DFT results

1. ordered LaNiGe₀.₅Si₀.₅ [P4mm]: r2SCAN+rVV10+SOC density of electronic states g(E) within roughly 0.4 eV on either side of the Fermi level 0.736 states/eV per atom
2. Li₄BaBi₂(10-11) slab [R-3m], thickness t = 12.4 Å: r²SCAN calculated minimum direct band gap 1.266 eV
3. Hf₄O [Fdd2]: HISS calculated bandgap energy 0.00 eV
4. Yb2Pd2In [P4/mbm], neutral Yb-on-In antisite, 40-atom cell, from the pure elements: r²SCAN (remark: doubtful) formation enthalpy 0.36 eV
5. ordered Sr₀.₅Ca₀.₅CuAs [P-3m1]: HSE06 ΔE_f -0.95 eV/atom
6. Co₃Sn₂S₂ [R-3m]: GGA-PBEsol density of electronic states g(E) within roughly 0.4 eV on either side of the Fermi level 0.557 states/eV per atom, spin polarization P close to the Fermi level 14.82 %, largest single-site spin moment (m_max) 0.318 Bohr magnetons [measured: ordered moment = 0.3 μB (rhombohedral shandite, for Co, earlier transport measurements as cited)]
7. Sc₃Co₂In₄ [P-6], Fe(Co) (6-fold site), 1-in-6 replacement: r2SCAN+rVV10 energy of substitution 0.65 eV
8. LuBiO₃ [Pnma], Ti(Bi), x_Ti = 25%: GGA-PBEsol calculated largest gap near E_F 1.512 eV, calculated E_LUMO − E_HOMO 0.255 eV
9. ordered ZnS₀.₂Se₀.₄Te₀.₄ [Cm], As(Se) (site 1 of 2), 1-in-6 replacement: vdW-DF3-opt2 (remark: doubtful: it includes the strain energy of another functional's geometry) energy of substitution 1.67 eV
10. W₂MoAl₈ [C2/m], In(Al) (next to 7 Al and 5 W), 1-in-24 replacement: HSE06 energy of substitution 1.34 eV
11. HfTi7N8 [C2/m]: r2SCAN+SOC density of electronic states g(E) within roughly 0.4 eV on either side of the Fermi level 0.416 states/eV per atom
12. TiTaNi₂Al₄ [Pmm2]: MACE-MPA-0 (machine-learned potential) V/N 14.4 Å3/atom
13. SbSe2 [R-3m], sheet, 1 layer: rVV10 work function Φ 5.58 eV
14. Sc12Te11BrS12 [Imm2]: LDA density of electronic states g(E) within roughly 0.4 eV on either side of the Fermi level 0.334 states/eV per atom
15. Y₂ZrAs₃(100) slab [I4/mmm], thickness t = 8.0 Å: mBEEF density of electronic states g(E) within roughly 0.2 eV on either side of the Fermi level 0.315 states/eV per atom
16. Zr₂Co₁₂P₇ [P-6], Sc(Zr) (18-fold site), 1-in-4 replacement: r²SCAN density of electronic states g(E) within roughly 0.4 eV on either side of the Fermi level 0.428 states/eV per atom, spin polarization P close to the Fermi level 13.50 %, total magnetic moment per cell 14.31 Bohr magnetons, largest single-site spin moment (m_max) 1.271 Bohr magnetons
17. CaYPt₄Sn₂(11-20) slab [P-6m2], thickness t = 9.0 Å: rev-vdW-DF2 work function Φ 4.16 eV
18. SrTa₂Nb₂O₆ [P4/mmm], V(O)⁰ (2-fold site), cell size N_atoms = 33: r2SCAN-L density of electronic states g(E) within roughly 0.4 eV on either side of the Fermi level 0.287 states/eV per atom
19. GdCo₉Si₂ [I4₁/amd], Fe(Co) (12-fold site), 1-in-18 replacement: PBEsol+DMFT largest local d moment surviving at long times in the paramagnet 1.846 Bohr magnetons, maximum short-time (τ = 0) d-shell moment 2.326 Bohr magnetons
20. Ag₂In, (001) thin film, film thickness ca. 12 Å, {0001} surface in the underlying hexagonal setting: GGA-PBEsol unit-cell edge length a 5.177 Å, b lattice parameter 8.851 Å, average nearest-neighbour interatomic distance 2.908 Å, thickness t measured between outermost atomic centres 10.00 Å
21. VSi₂O₆(001) slab [C2/c], thickness t = 7.5 Å: HSE12s (remark: doubtful: the run may have ended in a false, metastable or unconverged electronic or spin state) calculated bandgap energy 0.00 eV
22. Pd₈AgZn₂ [C2/m], V(Pd)⁰ (site 2 of 4), cell size N_atoms = 33: HSE06 density of electronic states g(E) within roughly 0.4 eV on either side of the Fermi level 0.488 states/eV per atom
23. Sc₂PtPd, (110) thin film, thickness ≈ 9 Å, Ni substituted for the outermost Pd: mBEEF work function Φ 3.63 eV
24. In₂GaAs₂Sb [P-3m1]: r²SCAN bulk modulus 66 GPa